Computed values

Within PBEsol, YPt$_3$P (P4mm, no. 99) is found to have an in-plane ρ$_0$ × λ (⊥ c) of 16.55 10⁻¹⁶ Ω m², an out-of-plane (c-axis) ρλ product of 16.10 10⁻¹⁶ Ω m², a Poisson's ratio (Hill) of 0.326, a longitudinal acoustic velocity (polycrystalline average) of 4.593 km s⁻¹, a polycrystalline transverse sound velocity of 2.335 km s⁻¹ and a Debye temperature from elastic constants of 302.9 K.
AuAgIn$_2$O$_4$ (P$\bar{6}$m2, no. 187) (at 4 GPa) was studied in HISS, where its wavenumber of the lowest-lying optical phonon at the Brillouin zone centre (negative if imaginary) equals 30.09 1/cm.
Within vdW-DF2, TiAg$_5$ (P4/mmm, no. 123) is found to have a ΔE$_f$ of 0.05 eV per atom.
Within HISS, TlGa$_4$AlP$_6$ (P3m1, no. 156) is found to have an average electron effective mass of 0.34 m_0.
B5P2As2Sb (Imm2) was studied in HSE06, where its theoretical bandgap energy equals 1.19 eV.
Sn4Se5S3 (Cm) was studied in SCAN (remark: doubtful: it includes the strain energy of another functional's geometry), where its ΔE$_f$ equals -0.38 eV per atom.
Experimentally, Li3Sb (Fm-3m) has a volume of 17.64 Å³/atom (diffraction). Li$_3$Sb (Pm$\bar{3}$n, no. 223) was studied in vdW-DF3-opt1, where its atomic volume equals 17.5 Å^3/atom.
LaGa$_3$Al$_2$ (P$\bar{3}$m1, no. 164) was studied in PBEsol, where its ΔE$_f$ equals -0.39 eV per atom.
Ta$_3$Nb$_5$Pt$_2$ (Amm2, no. 38) ([010], [100] shear strain component = +3.6%) was studied in r2SCAN, where its density of states within about 0.2 eV of the Fermi energy equals 1.020 states/eV per atom, its strain energy per atom equals 3.857 meV/atom and its shearing stress equals 2.190 GPa.
Within r2SCAN+rVV10, Pd$_2$Sn$_2$Se$_5$S (Cm, no. 8) is found to have a harmonic average of the effective mass of holes over crystal directions of 1.300 m_0, a highest Gamma-point phonon wavenumber of the calculated cell of 344.5 1/cm and an alloy formation enthalpy from the C2/m parent compounds PdSnSe$_3$ and PdSnS$_3$ of -2.578 meV/atom.
Within SevenNet-l3i5 (machine-learned potential), K3RbAu2P2 (Pm) is found to have a Hill-averaged shear modulus G$_H$ of 7.50 GPa, an aggregate Young's modulus Y (VRH) of 19.81 GPa, a highest Gamma-point phonon wavenumber of the calculated cell of 300.7 1/cm, a Poisson's ratio (Hill) of 0.321, a longitudinal acoustic velocity (polycrystalline average) of 2.504 km s⁻¹ and a polycrystalline transverse sound velocity of 1.285 km s⁻¹.
Within r2SCAN0, ZnSc$_2$GeO$_6$ (P$\bar{3}$m1, no. 164) is found to have a theoretical bandgap energy of 1.04 eV.